[GGA-PBE] rhombohedral Zn3CdMgO5 in R3m, no. 160, (10-10)-plane biaxial strain: +3%: cell volume per atom = 14 Å3/atom
[GGA-PBEsol] ZrC in P63mc, -2% biaxial strain in the (0001) plane: cell volume per atom = 16 Å3/atom; vs experiment: unstrained ZrC (Fm-3m): volume 12.98 Å³/atom (298 K, diffraction)
[PBE+U] rhombohedral CoMnV2As2 in R3m, no. 160: cell volume per atom = 14 Å3/atom
[PET-OMAD-S (machine-learned potential)] Ga5AlN3Sb3 in Pm: cell volume per atom = 21 Å3/atom
[GGA-PBE] monoclinic PtCo2TiSi4 in Pm, no. 6, -2% uniaxial strain parallel to [100]: cell volume per atom = 14 Å3/atom
[rev-vdW-DF2] orthorhombic MoW2Si6 in C222, no. 21, (001)-plane biaxial strain: -1%: cell volume per atom = 13 Å3/atom
[PET-OMat-S (machine-learned potential)] tetragonal RuTiSr2O6 in P4/mmm, no. 123, pressure: 6 GPa: cell volume per atom = 12 Å3/atom
[PET-OMAD-S+D3(BJ) (machine-learned potential)] triclinic Al2In2SbPAs2 in P1, no. 1, ordered P1 structure with 56% unlike-atom pairs: cell volume per atom = 25 Å3/atom